Calculations on PdS2 [C2/c, No. 15] with DFT-HSE06 yield a calculated smallest direct gap of 1.40 eV.
With HSE06+D3, we obtain for Ag2GaAlTe4 [I-4] a calculated smallest direct gap of 1.81 eV, a crystal density of 5.85 g/cm^3 and an E_compound − E_competing phases of 1 meV per atom.
With DFT-HSE06, we obtain for CuBC4N4 [P-43m, No. 215] a calculated smallest direct gap of 5.00 eV.
Calculations on Bi3ScS6 [R-3] with DFT-HSE06 yield a calculated smallest direct gap of 2.37 eV.
Calculations on RbZnPO4 [P2_1, No. 4] with DFT-HSE06 yield a calculated smallest direct gap of 5.69 eV and a calculated band-gap energy (incl. SOC) of 5.69 eV.
Calculations on weberite-type Sm3TaO7 [C222_1, No. 20] with DFT-HSE06 (remark: 4f levels left out) yield a calculated smallest direct gap of 5.40 eV and a calculated band-gap energy (incl. SOC) of 5.01 eV.
Experimentally, ZnGa2S4 (I-4) has a density of 3.8 g/cm³ (defect chalcopyrite, structure uncertain). With r²SCANh, we obtain for defect chalcopyrite ZnGa2S4 [I-4] a calculated smallest direct gap of 3.59 eV and a crystal density of 3.78 g/cm^3.
Calculations on CaHfN2 [R-3m] with DFT-HSE06 yield a calculated smallest direct gap of 2.34 eV and a calculated band-gap energy (incl. SOC) of 1.40 eV.
Calculations on RbCaAs [P4/nmm, No. 129] with DFT-HSE06 yield a calculated smallest direct gap of 2.32 eV.
With r²SCANh, we obtain for Li3Sb2(BO3)3 [P2_1/c, No. 14] a calculated smallest direct gap of 4.65 eV, a calculated band-gap energy (incl. SOC) of 4.49 eV, a crystal density of 3.87 g/cm^3 and an E_compound − E_competing phases of 117 meV per atom.
As measured, Ba2YTaO6 (Fm-3m) has a band gap of 4.6 eV (powder, diffuse reflectance). Calculations on Ba2YTaO6 [I4/m, No. 87] with DFT-HSE06 yield a calculated smallest direct gap of 5.08 eV.
With DFT-HSE06, we obtain for PrAsO4 [I41/a] (remark: 4f levels left out) a calculated smallest direct gap of 6.22 eV and a calculated band-gap energy (incl. SOC) of 6.21 eV.
With DFT-HSE06, we obtain for Cu2CdSnSeS3 [Cm, No. 8] a calculated smallest direct gap of 1.08 eV, a calculated band-gap energy (incl. SOC) of 1.06 eV, a crystal density of 4.96 g/cm^3 and an E_compound − E_competing phases of 3 meV per atom.
Calculations on In2Ga4O9 [P-3c1, No. 165] with DFT-HSE06 yield a calculated smallest direct gap of 3.78 eV.
With DFT-HSE06, we obtain for CaZr4O9 [C2/m, No. 12] a calculated smallest direct gap of 3.46 eV and a calculated band-gap energy (incl. SOC) of 3.46 eV.
When Bi4Si3O12 (I-43d) is measured, the optical gap is 4.35 eV (single crystal, transmission cut-off wavelength). Calculations on Bi4Si3O12 [I-43d] with DFT-HSE06 yield a calculated smallest direct gap of 5.40 eV.
With DFT-HSE06, we obtain for AgTaS2 [P63mc] a calculated smallest direct gap of 1.05 eV.
In experiments on MgZnO2 (alloy, P63mc), the band gap is 4.5 eV (film). With B3LYP, we obtain for MgZnO2 [P3m1] a calculated smallest direct gap of 3.85 eV, a crystal density of 4.17 g/cm^3 and an E_compound − E_competing phases of 13 meV per atom.
With DFT-HSE06, we obtain for β-Y2Si2O7 [C2/m, No. 12] a calculated smallest direct gap of 6.60 eV and a calculated band-gap energy (incl. SOC) of 6.60 eV.
Calculations on Lu2V2O7 [P-1, No. 2] with r²SCAN+U yield a calculated smallest direct gap of 0.79 eV and a calculated band-gap energy (incl. SOC) of 0.70 eV.
Calculations on MnVO4 [Cmcm, No. 63] with DFT-HSE06 yield a calculated smallest direct gap of 2.96 eV, a crystal density of 4.00 g/cm^3 and an E_compound − E_competing phases of 19 meV per atom.
With DFT-HSE06, we obtain for Ca2Si5N8 [Cc, No. 9] a calculated smallest direct gap of 4.89 eV.
Calculations on Ga5As3S3 [Pmm2, No. 25] with DFT-HSE06 yield a calculated smallest direct gap of 1.75 eV.
When Cs2ZrO3 (Cmcm) is measured, the density is 5.2 g/cm³ (orthorhombic, theoretical (X-ray) density). With PBE0, we obtain for Cs2ZrO3 [Cmcm, No. 63] a calculated smallest direct gap of 6.17 eV, a crystal density of 5.14 g/cm^3 and an E_compound − E_competing phases of -58 meV per atom.
In the lab, Zn3V2O8 (Cmce) shows a band gap of 2.96 eV (powder, UV-vis absorption edge with integrating sphere). Calculations on α-Zn3V2O8 with DFT-HSE06 yield a calculated smallest direct gap of 4.38 eV.
Calculations on KTbZnTe3 [Cmcm] with r²SCANh (remark: 4f levels left out) yield a calculated smallest direct gap of 2.24 eV and a calculated band-gap energy (incl. SOC) of 2.01 eV.
With DFT-HSE06, we obtain for Cd5SeS4 [Cmc2_1, No. 36] a calculated smallest direct gap of 2.04 eV.
Calculations on Ca3Al2O6 [R3] with DFT-HSE06 yield a calculated smallest direct gap of 5.25 eV.
With r²SCANh, we obtain for ZnGaPS [R3m, No. 160] a calculated smallest direct gap of 2.94 eV, a calculated band-gap energy (incl. SOC) of 2.80 eV, a crystal density of 4.12 g/cm^3 and an E_compound − E_competing phases of 27 meV per atom.
With DFT-HSE06, we obtain for Al4SnO8 [C2/m, No. 12] a calculated smallest direct gap of 5.55 eV and a calculated band-gap energy (incl. SOC) of 5.47 eV.
Measurements on CaF2 (Fm-3m) find a smallest direct gap of 12.1 eV (far-UV reflectance). Calculations on cotunnite-type CaF2 with DFT-HSE06 yield a calculated smallest direct gap of 10.02 eV.
As measured, MgWO4 (P2/c) has a band gap of 4.06 eV (wolframite, direct, optical absorption) and a band gap of 4.95 eV (77 K, excitation threshold of thermally stimulated luminescence). Calculations on huanzalaite (MgWO4) with r²SCAN+U yield a calculated smallest direct gap of 4.04 eV and a calculated band-gap energy (incl. SOC) of 3.93 eV.